DFT results

At the LDA level, ZnMgTe₂ in P4̄m2, No. 115 (+2.4% (110) biaxial strain) shows an effective mass of electrons of 0.10 m₀.
At the r2SCAN level, Hf₃Ge₃N₈ in C2, No. 5 shows a calculated bandgap energy of 2.22 eV.
According to PBE+D3(BJ), rhombohedral BiI3 in R-3 (remark: without LO-TO splitting) has a highest-frequency Γ mode without LO–TO splitting of 137 cm^-1.
At the PBE+D3(BJ) level, Pt₃VSe₈ in P3̄m1, No. 164 (-2% uniaxial strain parallel to [11̄00]) shows an a of 7.321 Å, a c lattice constant of 5.069 Å, a volumetric mass density of 8.832 g cm⁻³, a mean NN distance of 2.509 Å, a minimum distance from Pt to its nearest neighbors of 2.494 Å and a longest Pt bond length in the first coordination shell of 2.533 Å.
According to PBE+U, Pb₅Ag₆Eu₃ in Pmmn, No. 59 has a formation energy per atom of -0.24 eV/atom.
At the PBEsol level, chalcopyrite NaPN₂ (-0.8% (001) biaxial strain) (remark: without LO-TO splitting) shows a highest-frequency Γ mode without LO–TO splitting of 1093 cm^-1.
At the r2SCAN level, HfSi₃O₈ in C222, No. 21 (remark: doubtful: two programs disagree under PBEsol) shows a hole conductivity effective mass (directional harmonic mean) of 2.350 m₀.
According to LDA, GeSiO₄ in Cmmm, No. 65 (+2% (001) biaxial strain) has a mean atomic volume of 8.8 Å³/atom.
At the PW91 level, Al4Ga3P5As2 in R3m shows a calculated bandgap energy of 1.03 eV.
According to r2SCAN+D3(BJ), α-AlLiO₂ (pressurized to 12 GPa) has a mean atomic volume of 7.5 Å³/atom. In the lab, AlLiO2 (P41212) at ambient pressure shows a volume of 10.52 Å³/atom (diffraction).
According to TPSS, NiCo₂Si₃ in P3̄m1, No. 164 (keeping the Co₂NiAl₃ lattice) has a near-Fermi-level density of states (DOS, window half-width ≈ 0.2 eV) of 0.537 states/eV per atom.
At the r2SCAN+rVV10 level, NbSnHfSe₆ in P3m1, No. 156 (remark: doubtful: it includes the strain energy of another functional's geometry) shows a formation energy per atom of -0.95 eV/atom.
At the LDA level, BeLiAs in P4/nmm, No. 129 (remark: without LO-TO splitting) shows a highest-frequency Γ mode without LO–TO splitting of 572 cm^-1.
According to PET-OMAD-S (machine-learned potential), C54 TiSi₂ in Fddd, No. 70 (+3% [001] uniaxial strain, lateral dimensions fixed) has an E(ε) − E(0) of 12.96 meV atom⁻¹ and a uniaxial stress σ (positive in tension) of 9.645 GPa.
According to PBEsol, RuTaO₄ in P2₁/c, No. 14 has a formation energy per atom of -1.90 eV/atom.
At the PBE level, In2Al2PSbAs2 in C2 shows a hole conductivity effective mass (directional harmonic mean) of 0.107 m₀.